Calculated properties

formula & symmetry & case & observed & method & result \\
\hline
AuNiSe2 & Amm2 & P = 3 GPa & - & DFT-PBEsol & volume 19.8 Å³/atom \\
CdCu2O3 & P3m1 & - & - & DFT-PBEsol & density of states within about 0.4 eV of the Fermi level 0.779 states/eV per atom; spin polarisation near the Fermi level -8.13 %; largest spin moment on one atom 0.181 μB \\
YAg2 & I4/mmm & - & formation enthalpy = -79.8 kJ/mol (high-temperature direct synthesis calorimetry) & PET-OMAD-S (machine-learned potential) & energy of formation -0.34 eV/atom \\
W2SeTe3 & P-6m2 & P3m1 configuration, 0% heteroatomic pairs & - & rev-vdW-DF2 & volume 24.2 Å³/atom \\